formula & symmetry & case & theory & result & experiment \\
\hline
monoclinic strontium monoaluminate & P2$_{1}$/m & - & r2SCAN0 & calculated minimum direct band gap 7.612 eV & SrAl2O4 (P21): band gap = 6.5 eV \\
monoclinic ordered Ga$_{0.5}$Al$_{0.5}$BSb$_{2}$ & Cm & - & HISS+SOC & calculated minimum direct band gap 0.994 eV & - \\
trigonal Hf$_{2}$ZrS$_{3}$Se$_{3}$ & P3m1 & at p = 2 GPa & GLLB-SC & calculated minimum direct band gap 1.590 eV & - \\
Al4AsBi3 & P-43m & - & HSE06 & calculated minimum direct band gap 0.587 eV & - \\
Zn2Y2Cu2As3P & Cm, no. 8 & -2% (001) biaxial strain & r2SCANh+SOC & calculated minimum direct band gap 0.267 eV; strain energy per atom 6.951 meV atom⁻¹; avg. in-plane stress (+ = tension) -3.026 GPa & - \\
rhombohedral Ba$_{4}$MgSe$_{5}$ & R$\bar{3}$m & - & DSH & calculated minimum direct band gap 3.586 eV & - \\
tetragonal Na$_{2}$CaMgAs$_{2}$ & P$\bar{4}$m2 & - & BLYP & calculated minimum direct band gap 0.936 eV & - \\
chalcopyrite cadmium germanium diarsenide & - & shear strain of +2.4% between the [001] and [110] directions & HSE06 & calculated minimum direct band gap 0.437 eV; strain energy per atom 2.049 meV atom⁻¹; σ$_{shear}$ 1.081 GPa & unstrained CdGeAs2 (I-42d): band gap = 0.53 eV \\